When CdSiAs2 (I-42d) is measured, the band gap is 1.6 eV and the density is 5.12 g/cm³ (chalcopyrite, X-ray density, X-ray diffraction). We ran HSE06 hybrid DFT on chalcopyrite cadmium silicon diarsenide (I$\bar{4}$2d) and found that its calculated minimum vertical gap between the valence and conduction bands is 1.43 eV, its crystal density is 5.03 g cm⁻³ and its energy relative to competing phases is -42 meV atom⁻¹. When the potassium barium bismuth oxide KBa$_4$Bi$_3$O (I4/mcm) is calculated with r²SCANh, the calculated minimum vertical gap between the valence and conduction bands is 1.59 eV, the calculated SOC-corrected band gap is 1.27 eV, the crystal density is 5.93 g cm⁻³ and the energy relative to competing phases is -40 meV atom⁻¹. When TlPaO3 (Pm-3m) is calculated with DFT (PBEsol), the calculated minimum vertical gap between the valence and conduction bands is 3.10 eV. We ran HSE06 hybrid DFT on Tb2V2O7 (Fd-3m) (remark: 4f levels left out) and found that its calculated minimum vertical gap between the valence and conduction bands is 2.26 eV. When the rubidium iridium sulfide RbIrS$_2$ (R$\bar{3}$m) is calculated with HSE06 hybrid DFT, the calculated minimum vertical gap between the valence and conduction bands is 2.49 eV. We ran HSE06 hybrid DFT on DyBi2O4Br (P4/mmm) (remark: 4f levels left out) and found that its calculated minimum vertical gap between the valence and conduction bands is 2.79 eV. When NiWO4 (P2/c) is measured, the smallest direct gap is 3.0 eV (nanostructure, UV-Vis-NIR absorbance). We ran HSE06 hybrid DFT on nickel(II) tungstate (P2/c) and found that its calculated minimum vertical gap between the valence and conduction bands is 4.06 eV. We ran HSE06 hybrid DFT on ordered Hg$_{0.5}$Cd$_{0.5}$S (P3m1) and found that its calculated minimum vertical gap between the valence and conduction bands is 1.14 eV, its calculated SOC-corrected band gap is 1.13 eV, its crystal density is 6.08 g cm⁻³ and its energy relative to competing phases is 2 meV atom⁻¹.